Formula & Space group & Case & Method & Cell volume per atom [Å^3/atom] & experiment \\
\hline
Ba2AsI & R-3m & - & HSE & 42.2 & - \\
Zn2PdBa & R-3m & (0001)-plane biaxial strain: +1.2% & LDA & 22.8 & - \\
IrVO4 & Cmmm & - & GGA-PBEsol & 10.1 & - \\
L12 Cu3Pt & - & - & LDA & 11.9 & - \\
ZrIn2Al & I-4m2 & - & SevenNet-0 (machine-learned potential) & 20.9 & - \\
SrRaSeTe & R3m & - & PET-MAD-S 1.6 (machine-learned potential) & 38.7 & - \\
CsCl-type InRh & - & - & OFR2 & 16.3 & volume 16.32 Å³/atom (diffraction) \\
AuLu2Hf & P4/mmm & - & r²SCAN & 23.3 & - \\
AlSc4N5 & Immm & - & PET-OMAD-S (machine-learned potential) & 10.6 & - \\
In4NP2Bi & P3m1 & - & r²SCAN & 25.7 & - \\
In4AsSb3 & Pmm2 & (001)-plane biaxial strain: +1% & PET-OMat-S (machine-learned potential) & 35.0 & - \\
2H-GaP & - & - & LDA & 19.6 & GaP (F-43m): volume 20.24 Å³/atom (diffraction) \\
Zn2Hg2CdSe5 & R3m & (0001)-plane biaxial strain: +1.2% & PET-OMAD-S (machine-learned potential) & 26.4 & - \\
MoW2Ta2N5 & P3m1 & ε_[0001] = +1.6%, uniaxial & PET-OMat-S (machine-learned potential) & 10.7 & - \\
CdZn2In2O6 & R3m & at 2.5 GPa & HSE & 13.2 & - \\
InIr2Sr2Si & P4mm & - & optB86b-vdW & 23.9 & - \\
SnNb2Se6 & P-3m1 & - & r²SCAN+D3(BJ) & 23.4 & - \\
L12 Ir3V & - & pressurized to 6 GPa & CHGNet 0.3.0 (machine-learned potential) & 13.8 & Ir3V (Pm-3m) at ambient pressure: volume 13.83 Å³/atom (diffraction) \\
Sn5GeSi4C2 & Cm & +1% biaxial strain in the (001) plane & HSE & 21.9 & - \\
AuIn & P63/mmc & - & GGA-PBEsol & 21.9 & - \\
AlGa4PAs4 & R3m & - & r²SCAN & 22.3 & - \\
2H delafossite AlCuO2 & - & (10-10)-plane biaxial strain: +1.6% & r²SCAN & 10.1 & unstrained AlCuO2 (P63/mmc): volume 9.99 Å³/atom (diffraction) \\
In3AlP2AsSb & P1 & - & GGA-PBEsol & 26.7 & - \\
Al5W & R32 & - & HISS & 15.0 & - \\
SnZn2AuCa & Fmm2 & - & HSE & 21.8 & - \\
Al3In2As4P & R3m & - & GGA-PBEsol & 24.3 & - \\
ZnNiRuHf & Pmmm & - & rSCAN & 14.2 & - \\
Ca4N2HI & R-3m & - & r²SCAN+SOC & 19.3 & - \\
Cu2SrO2 & I4_1/amd & - & PET-OMAD-S (machine-learned potential) & 14.2 & - \\
Mg2SiSe4 & I-42m & - & GGA-PBEsol & 26.4 & - \\
Rh6WMo & P-6m2 & - & GGA-PBEsol & 13.8 & - \\
SnAl4Ga2La4Ge & Imm2 & - & HISS & 24.7 & - \\